Task: estimate the LAK result for Ce1 Cu1 O4 Pb1 (space group I4mm, No. 107).
Answer: calculated band gap 0.00 eV

Task: estimate the PBEsol result for Mg1 N4 Si2 Zn1 (space group Pc, No. 7).
Answer: lattice constant a 5.013 Å, lattice constant b 5.254 Å, lattice constant c 8.082 Å, density 4.010 g/cm³, mean distance to the nearest neighbour 1.820 Å and β of the conventional cell 128.2 °

Task: estimate the PBEsol result for a two-dimensional (2D) nanosheet of Bi1 Sb3 Se6 (+2.25% biaxial strain in its plane).
Answer: mean distance to the nearest neighbour 2.810 Å, height between the outermost atoms 6.742 Å, shortest distance from Sb to its first shell of neighbours 2.716 Å and longest distance from Sb to its first shell of neighbours 3.087 Å

Task: estimate the PBE result for tetragonal InTe (space group I4/mcm) (at 4 GPa).
Answer: lattice constant a 8.131 Å, lattice constant c 7.037 Å, density 6.922 g/cm³, mean distance to the nearest neighbour 2.986 Å, shortest distance from Te to its first shell of neighbours 2.837 Å and longest distance from Te to its first shell of neighbours 2.837 Å
Experimentally, InTe (I4/mcm) at ambient pressure has a density of 6.29 g/cm³ (298 K). Experimentally, InTe (TlSe type, tetragonal, I4/mcm) at ambient pressure has a = 8.437, c = 7.139 Å.

Q: What does PBE give for ordered Ga0.5In0.5 (space group R-3m, No. 166)?
A: The volume is 23.4 Å³ per atom.

Q: What does r2SCAN give for gold (space group Fm-3m, No. 225)?
A: The elastic constant C44 is 26.68 GPa.
When it is measured, the C44 is 43.6 GPa (fcc, single crystal).

Q: What does GFN1-xTB (tight binding) give for Ge7 Sn5 (space group P3, No. 143) (+3.6% shear strain between [0001] and [11-20])?
A: The energy relative to the unstrained cell is 2.333 meV/atom and the shear stress is 0.737 GPa.

Task: estimate the revPBE result for CsCl-type LaMg.
Answer: volume 31.9 Å³ per atom
When LaMg (Pm-3m) is measured, the volume is 31.05 Å³/atom (diffraction).

Q: What does PBEsol give for HgZnPI (space group Pmm2) (-2% biaxial strain in the (001) plane)?
A: The energy relative to the unstrained cell is 5.628 meV/atom and the mean in-plane stress, positive in tension is -1.595 GPa.

Q: What does PBE+D3(BJ) give for ordered Hf0.5Zr0.5S2 (space group P-3m1, No. 164) (+4.5% biaxial strain in the (0001) plane)?
A: The energy relative to the unstrained cell is 40.78 meV/atom and the mean in-plane stress, positive in tension is 6.324 GPa.

Q: What does PBEsol give for Ruddlesden–Popper SRO327 (space group I4/mmm, No. 139) (-3% uniaxial strain along [110])?
A: The lattice constant a is 3.836 Å, the lattice constant c is 20.74 Å, the density is 6.281 g/cm³, the mean distance to the nearest neighbour is 2.096 Å, the shortest distance from O to its first shell of neighbours is 1.918 Å and the longest distance from O to its first shell of neighbours is 2.048 Å.
In experiments on unstrained Sr3Ru2O7 (I4/mmm), a = 3.887, c = 20.732 Å (295 K, powder X-ray diffraction).

Q: What does PBE give for Hf1 O8 Ti1 Zr2 (space group P-42m, No. 111) (+0.75% biaxial strain in the (001) plane)?
A: The lattice constant a is 5.139 Å, the lattice constant c is 5.060 Å, the density is 6.670 g/cm³, the mean distance to the nearest neighbour is 2.003 Å, the shortest distance from Ti to its first shell of neighbours is 1.872 Å and the longest distance from Ti to its first shell of neighbours is 1.872 Å.

Task: estimate the PET-MAD-S 1.6 (machine-learned potential) result for ordered InCl0.5Br0.5 (space group Amm2, No. 38).
Answer: volume 30.9 Å³ per atom

Q: What does PBE give for a two-dimensional (2D) nanosheet of vanadium(IV) selenide?
A: The electron affinity is 5.34 eV.

Q: What does GW (G0W0@PBEsol) give for calcium difluoride (space group P42/mnm, No. 136)?
A: The calculated smallest direct gap is 10.32 eV.
When CaF2 (fluorite, Fm-3m) is measured, the smallest direct gap is 11.7 eV (single crystal, Γ15-Γ1 interband transition, above exciton peak, reflection spectra).

Task: estimate the PBE result for Ge6 Si5 Sn1 (space group Cm, No. 8) (-1.2% uniaxial strain along [100]).
Answer: longest distance from Sn to its first shell of neighbours 2.629 Å and mean transverse strain 0.210 %

Q: What does r2SCAN give for HfTiW2Si4 (space group Pm)?
A: The density of states within about 0.2 eV of the Fermi level is 0.568 states/eV per atom.

Task: estimate the GLLB-SC result for ordered MoSe0.5Te1.5 (space group P3m1, No. 156) (-1.6% uniaxial strain along [0001]).
Answer: calculated smallest direct gap 1.039 eV

Task: estimate the LDA result for Mn1 P2 V1 (space group P-3m1, No. 164) (remark: doubtful: it includes the strain energy of another functional's geometry).
Answer: formation energy -0.70 eV per atom

Q: What does SevenNet-l3i5 (machine-learned potential) give for Al1 Cu4 In3 O8 (space group C2/m, No. 12) (+1.5% biaxial strain in the (001) plane)?
A: The volume is 13.4 Å³ per atom.

Task: estimate the HSE06 result for Al1 Cs1 O4 Si1 (space group C2, No. 5) (remark: doubtful: it includes the strain energy of another functional's geometry).
Answer: energy relative to the Pna21 order 16.48 meV/atom

Q: What does AM05 give for Ge1 N4 Sn2 (space group P21/m, No. 11) (-1% uniaxial strain along [001])?
A: The volume is 15.5 Å³ per atom.

Q: What does GFN1-xTB (tight binding) give for ordered AlP0.2As0.8 (space group Cm, No. 8)?
A: The shear modulus (Hill average) is 30.00 GPa, the Young's modulus (Hill average) is 78.45 GPa, the Poisson's ratio (Hill average) is 0.308, the Vickers hardness (empirical estimate) is 4.530 GPa, the longitudinal speed of sound in a polycrystal is 5.489 km/s and the transverse speed of sound in a polycrystal is 2.893 km/s.

Task: estimate the PBEsol result for ordered In0.5Al0.5N (space group P-4m2, No. 115) (remark: doubtful).
Answer: static dielectric constant 10.9

Task: estimate the PBE+D2 result for α-MgCl2 (space group R-3m) (+2.4% biaxial strain in the (0001) plane).
Answer: energy relative to the unstrained cell 6.372 meV/atom and mean in-plane stress, positive in tension 1.788 GPa

Q: What does PBEsol give for Au1 Cu1 Sn2 (space group P-3m1, No. 164) (+3.6% uniaxial strain along [0001], other dimensions held) (remark: doubtful)?
A: The uniaxial stress, positive in tension is 5.310 GPa.

Q: What does PBEsol give for Al6 C10 Hf3 Zr3 (space group P-3m1, No. 164) (-2% uniaxial strain along [0001])?
A: The volume is 11.8 Å³ per atom.

Q: What does GFN1-xTB (tight binding) give for ordered In0.2Ga0.8As (space group I-4m2, No. 119)?
A: The volume is 24.2 Å³ per atom.

Q: What does PBEsol give for Pt7 Si4 (space group Imm2, No. 44) (at 8 GPa)?
A: The longest distance from Si to its first shell of neighbours is 3.035 Å and the change in volume is -3.222 %.

Task: estimate the PBEsol result for Co1 Fe1 (space group Cmmm, No. 65) (-3% biaxial strain in the (001) plane).
Answer: volume 10.6 Å³ per atom
Experiment gives unstrained Co1 Fe1 (Pm-3m) a volume of 11.66 Å³/atom (diffraction).

Task: estimate the PBE result for MnOsPtGa (space group R3m) (+1.5% uniaxial strain along [0001]).
Answer: magnetic moment 0.00 μB per atom

Task: estimate the r2SCAN+rVV10 result for Se3 Sn1 Te1 Zr1 (space group P3m1, No. 156).
Answer: density of states within about 0.2 eV of the Fermi level 0.113 states/eV per atom